Computed values

formula; space group; expt.; method; result
orthorhombic CsPbCl3; Pnma; bulk modulus = 19 GPa (orthorhombic perovskite, 300 K, high-pressure synchrotron powder XRD); r2SCAN+rVV10; bulk elastic modulus 24 GPa
Sc2Rh3Pt3; Pmmm; -; r²SCAN; "bandwidth of hyperbolic dispersion 0.00 eV; mean imaginary part of the interband dielectric function from 800 to 2500 nm 39"
C14H9IN4O2; P21; -; r2SCAN+rVV10; "mh* along b 1.2 m₀; hole eff. mass (9° from [10−1]) 4.3 m₀; hole eff. mass (28° from [101]) 7.6 m₀"
LuFeTeO6; P-31c; -; r2SCAN+U; maximum sphere-projected spin moment 4.02 Bohr magnetons
KNaTeCl6; P312; -; r2SCAN shifted to the HSE06 gap + SOC; "optical absorption edge at 1 μm⁻¹ (direct transitions only) 3.51 eV; theoretical optical absorption onset relative to Eg 0.05 eV; optical absorption edge at 10 μm⁻¹ (direct transitions only) 3.55 eV; direct absorption coefficient at 589 nm 0.00 per μm; ideal solar cell efficiency for a 0.5 μm thick absorber with direct absorption only 1.2 %"
tetragonal IrZnSn; P4/nmm; -; r²SCAN; "imaginary part of the dielectric constant due to interband transitions at 3 eV 14; imaginary part of the dielectric constant due to interband transitions at 5 eV 11"
orthorhombic KBeP; Pnma; -; r²SCAN; "main component Vzz of the EFG tensor at K 0.87 ×10²¹ V/m²; ηQ(K) 0.98; unsigned quadrupole coupling constant (QCC) of K 1.26 MHz; position of the highest-frequency peak in the potassium NQR spectrum 0.726 MHz; main component Vzz of the EFG tensor at Be 0.90 ×10²¹ V/m²; ηQ(Be) 0.22"
ScCuSn; P63mc; -; r²SCAN; resistivity–mean free path product along the worst axis 109 ×10⁻¹⁶ Ω m²
monoclinic Ba2Ga2SiO7; P21; -; r²SCAN; "main component Vzz of the EFG tensor at Si -2.59 ×10²¹ V/m²; ηQ(Si) 0.10"
tetragonal TbFe2Si2; I4/mmm; -; r²SCAN; "total magnetization excluding 4f moments 5.03 μB per formula unit; magnetic polarization J with 4f moments omitted 0.75 T; P(EF) in % without 4f magnetic moments 14"
NaAcSe2; R-3m; -; r2SCAN+rVV10; average electron effective mass 0.52 m₀
Zr5Co2Au2; Cmce; -; r²SCAN; "electron occupation of the 4d subshell per zirconium atom 3.1; occupied Zr 4d band center relative to the Fermi level -2.09 eV; electron occupation of the 3d subshell per cobalt atom 7.9; occupied Co 3d band center relative to the Fermi level -2.00 eV; electron occupation of the 5d subshell per gold atom 9.5; occupied Au 5d band center relative to the Fermi level -5.41 eV"